[MACE-MPA-0 (machine-learned potential)] Sr6PbO8 in Fm-3m: bulk modulus = 77 GPa
[r2SCAN] tetragonal Rb4TeHI in I4mm, #107: mean electron mass = 0.52 electron masses
[rev-vdW-DF2] orthorhombic AgCuAlIn3 in I212121, #24 (remark: doubtful: it includes the strain energy of another functional's geometry): energy of mixing from AgCuIn4 and AgCuAl4 in the P4/mmm structure = 40.98 meV/atom
[SevenNet-l3i5 (machine-learned potential)] PbSnO3 in Pnma: energy of formation = -1.4 eV per atom
[HSE06] SrIrAl4Si2 in P4/mmm, on the lattice of CaIrAl4Si2: calculated band gap = 0.0 eV
[LDA] orthorhombic YOF in Pnma, #62 (remark: doubtful: it relaxed to a cell whose proportions differ from the given one's by over 8%): volume = 12 Å³ per atom [experiment: YOF (R-3m): volume 13.10 Å³/atom (diffraction)]
[PBEsol] tetragonal InSb in P4/nmm, #129: lattice constant a = 4.806 Å, lattice constant c = 4.768 Å, density = 7.135 g/cm³, mean distance to the nearest neighbour = 3.001 Å, mean distance from Sb to its 4 nearest neighbours = 3.001 Å [experiment: InSb (zincblende, F-43m): density 5.8 g/cm³ (300 K)]
[r²SCAN+rVV10] tetragonal WCo in P4/mmm, #123: resistivity times mean free path, ρλ (in the basal plane) = 7.131 10⁻¹⁶ Ω m², resistivity times mean free path, ρλ (along c) = 9.390 10⁻¹⁶ Ω m²
[r2SCAN] tetragonal CaPd2PSi in I4mm, #107: resistivity at 300 K = 25 μΩ cm
[AM05] trigonal MoSi5C6 in P3m1, #156: energy of formation = -0.1 eV per atom
[PBEsol] tetragonal MoV4 in I4/m, #87: volume = 13 Å³ per atom
[SevenNet-l3i5 (machine-learned potential)] tetragonal CdZnSi2P4 in I-4, #82: volume = 21 Å³ per atom
[PBEsol] tetragonal ZrMoN in P4/nmm, #129, +1% axial strain in the [110] direction: density of states within about 0.2 eV of the Fermi level = 0.427 states/eV per atom, Drude plasma energy (mean over directions) = 5.181 eV, resistivity times mean free path, ρλ (mean over directions) = 11.57 10⁻¹⁶ Ω m², energy relative to the unstrained cell = 1.870 meV/atom, uniaxial stress, positive in tension = 4.441 GPa
[r²SCAN+rVV10] orthorhombic LuPt in Cmcm, #63, lattice parameters set to YPt values: density of states within about 0.2 eV of the Fermi level = 0.603 states/eV per atom, mean Fermi velocity = 5.226 10⁵ m/s
[r2SCAN] alpha-quartz SiO2 in P3221, +1.5% uniaxial strain along [0001]: lattice constant a = 4.913 Å, lattice constant c = 5.498 Å, density = 2.604 g/cm³, mean distance to the nearest neighbour = 1.613 Å, shortest distance from Si to its first shell of neighbours = 1.613 Å, longest distance from Si to its first shell of neighbours = 1.617 Å [experiment: unstrained SiO2 (alpha quartz, P3121): a = 4.913, c = 5.405 Å (298 K, X-ray powder diffraction); unstrained SiO2 (α-quartz (low quartz), P3121): density 2.65 g/cm³]
[optB88-vdW] monoclinic HfSn2S4Se2 in Cm, #8, (001) plane strained biaxially by +2.4%, remaining dimensions unchanged: calculated smallest direct gap = 0.629 eV